First-principles data

intermetallic PtCu$_2$Al [I$\bar{4}$m2] / EAM (force field) (remark: without LO-TO splitting) / ω$_{max}$(Γ) 304 cm^-1
B20 MnSi [P213], +0.75% biaxial strain in the (001) plane / DFT-LDA / near-Fermi-level density of states (DOS, window half-width ≈ 0.2 eV) 0.848 states/eV per atom / degree of spin polarisation around E$_F$ -18.35 % / maximum local spin moment 1.216 μB; vs experiment: unstrained MnSi (cubic B20, P213): ordered moment 0.4 μB (for Mn, 0 K)
YLuAt$_6$ [Amm2] / rVV10 / average volume per atom 41.3 A^3/atom
intermetallic Mo$_2$CuRh [I4/mmm] / DFT (PBEsol) / lowest optical phonon frequency at Γ (imaginary shown as negative) 132.4 cm^-1
intermetallic CdPtAl$_5$ [P4/mmm] / MACE-MPA-0 (machine-learned potential) / average volume per atom 18.0 A^3/atom
ordered ZnSnBiP$_{0.5}$As$_{0.5}$ [P1] / r2SCAN meta-GGA / average volume per atom 28.7 A^3/atom
KSbTe$_2$ [R$\bar{3}$m] / PET-OMat-S (machine-learned potential) / formation energy from the elements -0.53 eV atom⁻¹
Hf$_3$PtSe$_6$Te$_2$ [P2/m] / r²SCAN+D3(BJ) (remark: without LO-TO splitting) / ω$_{max}$(Γ) 225 cm^-1